DFT results

Q: What does LDA give for Sc2Au in I4/mmm?
A: The average volume per atom is 19.9 Å3/atom.

Q: What does r²SCAN give for manganese(II) chromate (MnCrO4) in Cmmm?
A: The average volume per atom is 9.3 Å3/atom.
Experiment gives MnCrO4 (Cmcm) a volume of 12.84 Å³/atom (298 K, diffraction).

Q: What does r²SCAN give for YThRh6H2 in Fm-3m?
A: The average volume per atom is 13.8 Å3/atom.

Q: What does HSE give for Cu3NbSe2S2 in Cmm2?
A: The average volume per atom is 22.5 Å3/atom.